Within PET-MAD-S 1.6 (machine-learned potential), InNbO4 (P2/c) (-1% biaxial strain in the (001) plane) is found to have a volume per atom of 12 Å3/atom. When unstrained InNbO4 (P2/c) is measured, the volume is 11.96 Å³/atom (diffraction).

Within DFT-LDA, stannite Cu2HgGeS4 (I-42m) (-2% biaxial strain in the (100) plane) is found to have a volume per atom of 19 Å3/atom. When unstrained Cu2HgGeS4 (I-42m) is measured, the volume is 19.84 Å³/atom (diffraction).

ordered HgGeP0.5As1.5 (No. 7) was studied in SevenNet-l3i5 (machine-learned potential), where its volume per atom equals 26 Å3/atom.

Within GGA-PBEsol, PdSc (No. 65) (remark: doubtful: it relaxed to a cell whose proportions differ from the given one's by over 8%) is found to have a volume per atom of 17 Å3/atom. Experimentally, PdSc (Pm-3m) has a volume of 17.69 Å³/atom (diffraction).

Within GGA-PBEsol, Mg4Au3Sn (R-3m) is found to have a volume per atom of 19 Å3/atom.

Sc3Sb2Te (C2/m) (C2/m order) was studied in GGA-PBEsol (remark: doubtful: it relaxed to a cell whose proportions differ from the given one's by over 8%), where its volume per atom equals 25 Å3/atom.

ordered InAs0.4P0.4Sb0.2 (No. 1) (P1 order with 67% unlike pairs) was studied in MACE-MPA-0 (machine-learned potential), where its volume per atom equals 29 Å3/atom.

Within GGA-PBEsol, K2PdSe2 (Immm) is found to have a volume per atom of 26 Å3/atom.

C3NbTa5 (No. 157) was studied in optB86b-vdW, where its volume per atom equals 14 Å3/atom.

Ti5MoCo4 (P4/mmm) (+1.5% biaxial strain in the (001) plane) was studied in EAM (force field), where its volume per atom equals 15 Å3/atom.

Within r²SCAN+D3(BJ), α-oxygen (O) is found to have a volume per atom of 18 Å3/atom.

NiAu2 (C2/m) (at 16 GPa) was studied in r²SCAN, where its volume per atom equals 14 Å3/atom.

SbSc4Te4 (No. 12) was studied in r²SCAN, where its volume per atom equals 28 Å3/atom.

ordered Sc2Te0.75Se2.25 (No. 5) (+4.5% biaxial strain in the (010) plane) was studied in MACE-MPA-0 (machine-learned potential), where its volume per atom equals 28 Å3/atom.

CoFe4NiPt6 (No. 123) (at 2 GPa) was studied in SevenNet-l3i5 (machine-learned potential), where its volume per atom equals 14 Å3/atom.

CdFO2Sb (No. 11) (+1% uniaxial strain along [010]) was studied in r²SCAN+D3(BJ), where its volume per atom equals 15 Å3/atom.

Zr4TiC4 (I4/m) was studied in GGA-PBEsol, where its volume per atom equals 14 Å3/atom.

Within rev-vdW-DF2, ClISn (No. 62) (-1% uniaxial strain along [010]) is found to have a volume per atom of 31 Å3/atom.

Within r²SCAN, NbTa6W5 (No. 71) (-1.5% biaxial strain in the (001) plane) is found to have a volume per atom of 17 Å3/atom.

chalcopyrite MgSiP2 (I-42d) (-4.5% uniaxial strain along [110]) was studied in GGA-PBEsol, where its volume per atom equals 20 Å3/atom. In experiments on unstrained MgSiP2 (I-42d), the volume is 20.65 Å³/atom (diffraction).

chalcopyrite MgSiAs2 (I-42d) (-3% biaxial strain in the (100) plane) was studied in HSE, where its volume per atom equals 23 Å3/atom.

Within SevenNet-0 (machine-learned potential), Ag3La2Ni (No. 25) is found to have a volume per atom of 24 Å3/atom.

rhombohedral Ba2BiO6Ta (-1.6% uniaxial strain along [11-20]) was studied in PET-OMat-S (machine-learned potential) (remark: doubtful: the cells may differ in a second way, such as a distortion that only some of them made, so their differences needn't come from the stated change), where its volume per atom equals 16 Å3/atom.

Within HSE, CuHfIr (No. 63) is found to have a volume per atom of 16 Å3/atom.

Within HSE, InAlB2Sb4 (I-42m) is found to have a volume per atom of 24 Å3/atom.

Bi4Ti3O12 (BIT) (No. 139) was studied in PET-MAD-S 1.6 (machine-learned potential), where its volume per atom equals 12 Å3/atom. Experimentally, Bi4Ti3O12 (Fmmm) has a volume of 12.97 Å³/atom (diffraction).

Within r²SCAN+D3(BJ), Ga2S3 (R-3m) (at 1.5 GPa) is found to have a volume per atom of 18 Å3/atom. In experiments on Ga2S3 (Cc) at ambient pressure, the volume is 21.34 Å³/atom (294 K, diffraction).

Within vdW-DF3-opt2, ordered PtS1.5Te0.5 (No. 156) is found to have a volume per atom of 19 Å3/atom.

Within r²SCAN, In4O8Si (No. 12) is found to have a volume per atom of 13 Å3/atom.

ilmenite-type ZnTiO3 (R-3) (-0.5% uniaxial strain along [0001]) was studied in rigid-ion Morse (force field), where its volume per atom equals 10 Å3/atom.

Within PET-OMat-S+D3(BJ) (machine-learned potential), BeCu2GeS4 (No. 82) (-1.5% biaxial strain in the (001) plane) is found to have a volume per atom of 17 Å3/atom.

NpCl4 (neptunium(IV) chloride) (No. 141) was studied in r²SCAN, where its volume per atom equals 27 Å3/atom. In the lab, it shows a volume of 25.38 Å³/atom (diffraction).